indium gallium aluminum nitride (InGaAlN3) (P3m1); PET-MAD-S 1.6+D3(BJ) (machine-learned potential); elastic constant C44: 70.34 GPa; Poisson's ratio (Hill average): 0.290; Vickers hardness (empirical estimate): 13.25 GPa; longitudinal speed of sound in a polycrystal: 7.204 km/s; transverse speed of sound in a polycrystal: 3.918 km/s; elastic Debye temperature: 564.0 K
Ca-Cu-In compound CaCuIn2 (Cmcm), under 0.5 GPa; GGA-PBEsol; volume: 21 Å³ per atom [experiment: CaCuIn2 (Cmcm) at ambient pressure: volume = 22.09 Å³/atom (diffraction)]
aluminum indium gallium oxide (AlIn2GaO6) (P-6m2); HSE; calculated band gap: 3.6 eV
TiZrV2N4 (P3m1); GGA-PBEsol; lowest optical phonon at the zone centre (negative if imaginary): 139.7 cm⁻¹; resistivity from phonons at 300 K (in the basal plane): 67.44 μΩ cm; resistivity from phonons at 300 K (along c): 35.58 μΩ cm; electron-phonon coupling constant λ: 0.827; electrons' mean free path at 300 K: 2.615 nm
titanium gallium boride (Ti3GaB) (Pm-3m); HSE12; bulk modulus: 150 GPa
tungsten phosphide (WP4) (C2/m); vdW-DF3-opt1; formation energy: -0.2 eV per atom
strontium aluminum arsenide (Sr3Al2As4) (C2/c), under 1.5 GPa; LDA; calculated band gap: 1.1 eV
Al8 As1 N7 (F-43m); PET-OMat-S (machine-learned potential); energy of mixing from AlAs and AlN in the F-43m structure: 253.5 meV/atom; Poisson's ratio (Hill average): 0.255; Vickers hardness (empirical estimate): 14.19 GPa; longitudinal speed of sound in a polycrystal: 9.220 km/s; transverse speed of sound in a polycrystal: 5.289 km/s; elastic Debye temperature: 763.8 K
Cd3 Se4 Te1 Zn2 (Cm), under 2 GPa; PET-MAD-S 1.6 (machine-learned potential); lowest optical phonon at the zone centre (negative if imaginary): 35.56 cm⁻¹
V-Fe compound V3Fe (Pm-3n); HSE; calculated band gap: 0.0 eV
Sc-Pt-Ni compound ScPtNi2 (P4/mmm), under 10 GPa; MS-B86bl; density of states within about 0.2 eV of the Fermi level: 0.571 states/eV per atom; mean Fermi velocity: 3.082 10⁵ m/s; spin polarisation near the Fermi level: -62.60 %; largest spin moment on one atom: 0.379 μB
molybdenum dinitride (MoN2) (P63/mmc), under 10 GPa; HSE; calculated smallest direct gap: 1.705 eV
magnesium mercury zinc sulfide (Mg3Hg2ZnS6) (P3m1); r2SCAN+SOC; hole mass (harmonic mean over directions): 0.699 m_e
Ga2 In3 P4 Sb1 (R3m), -0.8% (0001) biaxial strain; GFN1-xTB (tight binding); volume: 26 Å³ per atom
Ba1 Ge1 H1 In1 (P3m1); r²SCAN; hole mass (harmonic mean over directions): 0.118 m_e
Br6 K1 Na1 Te1 (P312); HSE; calculated smallest direct gap: 3.311 eV
B2 MnPd (Pm-3m), +2% biaxial strain in the (110) plane, other dimensions held; GGA-PBEsol (remark: not the ground state; doubtful); mean Fermi velocity: 5.013 10⁵ m/s
NiAu3 (P4/mmm); WC (remark: doubtful); mean Fermi velocity: 4.154 10⁵ m/s
N1 O1 P1 (I212121), -0.8% uniaxial strain parallel to [100]; GGA-PBEsol; volume: 12 Å³ per atom
Ta-Mo compound TaMo7 (Cmmm); PET-OMAD-S (machine-learned potential); volume: 16 Å³ per atom
TiIrRuAl6 (P4mm); PET-OMat-S (machine-learned potential); shear modulus (Hill average): 47.37 GPa; Young's modulus (Hill average): 123.4 GPa; elastic constant C11: 200.8 GPa; elastic constant C12: -1.53 GPa; elastic constant C13: 95.36 GPa; elastic constant C33: 196.0 GPa
Pt-Sn compound PtSn (Pnma); GGA-PBEsol; formation energy: -0.5 eV per atom [experiment: PtSn (P63/mmc): formation enthalpy = -117.2 kJ/mol (298 K, direct calorimetry)]
Ge1 Si1 Sn2 (Pmm2), +0.75% (001) biaxial strain; r2SCAN+D3(BJ); volume: 28 Å³ per atom
orthorhombic silicon disulfide; optPBE-vdW; volume: 26 Å³ per atom [experiment: volume = 24.96 Å³/atom (diffraction)]